Crystal  Symmetry  Functional  Maximum atom-resolved spin moment [μB]  observed
O3-type NaCrS2  R-3m  mBJ  2.823  ordered moment 3 μB (O3-type layered, rhombohedral, for Cr, quoted experimental value)